monoclinic Ga$_8$Te$_3$Se$_4$S (Pm), S$_{Te}^{×}$ defect (site 2 of 3), 32-atom cell, from the pure elements by rVV10 -> ΔE$_f$ -0.76 eV
Au$_3$Cu$_2$, film with its surfaces parallel to the (001) planes, about 13 Å thick ({111} on the underlying tetragonal axes), with Zn for the outermost Au by HISS+SOC -> calculated electronic band gap 0.00 eV
wadsleyite (magnesium orthosilicate) (Imma), Cr$_{Si}$ defect, 1 in 4 by r²SCAN -> net spin magnetization integrated over the cell 1.999 μB
Ca2Pt4Al3Si (P-4m2), neutral Al-on-Pt antisite (site 1 of 3), 30-atom cell by HSE06 -> electronic DOS in a window of about ±0.4 eV centered on the Fermi energy 0.379 states/eV per atom
tetragonal Sc$_3$VRu$_4$ (P4/mmm), Mg$_{Sc}$ defect (14-fold site), 1 in 12 by optB88-vdW (remark: doubtful: it includes the strain energy of another functional's geometry) -> ΔE$_{sub}$ 1.51 eV
tetragonal Zr$_4$TaC$_4$ (I4/m), (1 0 0) facet, 10.9 Å film by r²SCAN -> mean distance to the closest neighbouring atom 2.174 Å, separation of the film's two opposite outermost atomic planes 10.17 Å, shortest interatomic distance 2.022 Å
Sc$_2$Ti$_2$CBi$_2$, film with its surfaces parallel to the (001) planes, about 15 Å thick (on the ordered crystal's own axes), with Hf for the outermost Sc by r²SCAN -> calculated electronic band gap 0.00 eV
tetragonal AuTlS$_2$ (P4/mbm), (1 0 0) facet, 7.4 Å film by MACE-MPA-0 (machine-learned potential) -> surface energy per unit area 0.08 J/m2
hexagonal Ti$_2$CoGa$_3$ (P6$_3$/mmc), (10$\bar{1}$0) facet, 13.0 Å film by LDA (remark: doubtful: it includes the strain energy of another functional's geometry) -> surface energy per unit area 1.82 J/m2
triclinic CdHg$_7$S$_3$Te$_5$ (P1), V$_{Hg}^{×}$ defect (site 4 of 7), 32-atom cell by HSE06 -> calculated largest spacing between adjacent energy levels near the Fermi level 0.334 eV, calculated E$_{gap}$ (HOMO-LUMO) 0.000 eV
orthorhombic sodium copper trifluoride (NaCuF$_3$) (Pnma), (0 0 1) facet, 5.4 Å film by PBEsol -> workfunction 5.95 eV
monoclinic Zr$_2$Ni$_7$ (C2/m) by PBEsol -> mean atomic volume 12.5 A^3/atom; vs experiment: volume = 12.76 Å³/atom (diffraction)